Calculated properties

1. Y2GeSiO7 (space group Cm), -1.5% isotropic strain within the (010) plane: PBE a-axis length 6.876 Å, length of lattice vector b 9.304 Å, lattice parameter c 4.820 Å, ρ 4.303 g/cm^3, mean nearest-neighbour distance 1.790 Å, shortest Ge nearest-neighbour distance 1.750 Å
2. GeSi9 (space group I-4): PET-OMat-S (machine-learned potential) elastic modulus C44 70.95 GPa, ν_VRH 0.216, Vickers hardness (empirical model) 8.926 GPa, vL (polycrystal) 7.909 km/s, polycrystalline transverse sound velocity 4.758 km/s, θD from the mean sound velocity 570.7 K
3. NbZrSi2O8 (space group I-4m2): PBEsol volume 11 Å^3/atom
4. cuprite (dicopper oxide): HSE03 calculated minimum direct band gap 1.845 eV; vs measured: band gap 2.17 eV (cubic, 298 K)
5. germanium monoselenide (space group F-43m): LDA volume 30 Å^3/atom; vs measured: GeSe (Pnma): volume 22.57 Å³/atom (diffraction)
6. CsLiTa2O6 (space group Pmm2): r2SCAN harmonic average of the effective mass of holes over crystal directions 1.465 m_e
7. PbSrTi2O6 (space group Pmm2): SevenNet-0 (machine-learned potential) (remark: without LO-TO splitting) ω_max(Γ) 757 cm⁻¹
8. Sr3ScNiO6 (space group R-3c): r2SCAN highest spin magnetic moment among all atomic sites 1.000 μB